Computed values

Task: estimate the DFT (r2SCAN) result for La3ON2 (Immm, No. 71).
Answer: bulk modulus 132 GPa

Task: estimate the DFT (r2SCAN) result for SrCaZn2Si2 (P-3m1, No. 164).
Answer: plasma frequency 1.60 eV, rms Fermi velocity 3.50 ×10⁵ m/s, resistivity times mean free path 84.7 ×10⁻¹⁶ Ω m², lowest plasma frequency 0.96 eV, highest plasma frequency 1.83 eV and resistivity times mean free path along best axis 69.7 ×10⁻¹⁶ Ω m²

Task: estimate the DFT (r2SCAN) result for MoCo2Zn (Fm-3m, No. 225).
Answer: interband ε2 (3 eV) 26 and interband ε2 (5 eV) 6.7

Task: estimate the DFT (r2SCAN) result for NbB2 (I41/amd, No. 141).
Answer: states at the Fermi level per eV per atom of its element (Nb 4d) 0.73 and states at the Fermi level per eV per atom of its element (B 2p) 0.12

Task: estimate the DFT (r2SCAN) result for Y2NiPtSi4 (Amm2, No. 38) (remark: metallic, and in good metals electrons carry most of the heat).
Answer: bulk over shear modulus 2.15, longitudinal sound speed 5.70 km/s, transverse sound speed 3.05 km/s, mean sound speed 3.41 km/s, Debye temperature 394 K and minimum lattice thermal conductivity 0.99 W/(m K)

Task: estimate the DFT (r2SCAN) result for ScWCr4 (F-43m, No. 216).
Answer: states at the Fermi level 0.54 per eV per atom

Task: estimate the DFT (r2SCAN) result for Ba2SnIr3O12 (C2).
Answer: volume 14.4 Å³/atom

Q: What does r2SCAN+U give for KPu(SO4)2 (P-1, No. 2)?
A: The magnetisation is 0.37 T.

Q: What does DFT (r2SCAN) give for La2Zn3In5 (Ibam)?
A: The states at the Fermi level per eV per atom of its element (La 5d) is 0.49, the states at the Fermi level per eV per atom of its element (La 4f) is 0.11, the states at the Fermi level per eV per atom of its element (Zn 3d) is 0.007, the states at the Fermi level per eV per atom of its element (In 5s) is 0.048 and the states at the Fermi level per eV per atom of its element (In 5p) is 0.19.

Task: estimate the DFT (r2SCAN) result for NiCuZnAl (P4mm, No. 99).
Answer: field gradient Vzz (Ni) 0.66 ×10²¹ V/m², field gradient's asymmetry (Ni) 0.00, quadrupole coupling size (Ni) 2.58 MHz, highest NQR line (Ni) 1.29 MHz, field gradient Vzz (Cu) -0.81 ×10²¹ V/m² and field gradient's asymmetry (Cu) 0.00

Q: What does DFT (r2SCAN) give for BaZn2In (R3m, No. 160)?
A: The electrons per atom (filled shells, Ba 5p) is 6.0, the band centre from the Fermi level (filled shells, Ba 5p) is -13.92 eV, the electrons per atom (filled shells, Zn 3d) is 10, the band centre from the Fermi level (filled shells, Zn 3d) is -7.40 eV, the electrons per atom (filled shells, In 5s) is 1.7 and the band centre from the Fermi level (filled shells, In 5s) is -5.20 eV.

Q: What does r2SCAN with spin–orbit coupling give for Tl2Pb2Ge2O7 (P-3m1, No. 164)?
A: The valence spin splitting is 0.00 meV, the valence spin splitting coefficient α is 0.00 eV Å, the conduction spin splitting is 0.00 meV and the conduction spin splitting coefficient α is 0.00 eV Å.

Task: estimate the r2SCAN shifted to the HSE06 gap result for Bi2O2Se (I4/mmm, No. 139).
Answer: refractive index at long wavelengths 3.19, electronic permittivity 10.2, refractive index at 589 nm 3.83, birefringence at long wavelengths 0.327, birefringence at 589 nm 0.773 and onset of direct absorption at 1 per μm 2.15 eV
Experimentally, it has an electronic permittivity of 13.3 (single crystal, in the basal plane, infrared reflectivity fit).

Q: What does DFT (r2SCAN) give for Cr3CAs (Cmcm, No. 63)?
A: The elastic constant (C11) is 220 GPa, the elastic constant (C12) is 67.8 GPa, the elastic constant (C13) is 74.0 GPa, the elastic constant (C22) is 159 GPa, the elastic constant (C23) is 54.7 GPa and the elastic constant (C33) is 246 GPa.

Task: estimate the r2SCAN+U result for Ba2CoGe2O7 (P-421m, No. 113).
Answer: bulk over shear modulus 2.44, longitudinal sound speed 5.05 km/s, transverse sound speed 2.60 km/s, mean sound speed 2.91 km/s, Debye temperature 342 K and minimum lattice thermal conductivity 0.89 W/(m K)

Task: estimate the r2SCAN+rVV10 result for MgMnTe2 (R3m, No. 160).
Answer: field gradient Vzz (Mg) 0.069 ×10²¹ V/m², field gradient's asymmetry (Mg) 0.47, quadrupole coupling size (Mg) 0.330 MHz, highest NQR line (Mg) 0.095 MHz, field gradient Vzz (Mn) -0.199 ×10²¹ V/m² and field gradient's asymmetry (Mn) 0.10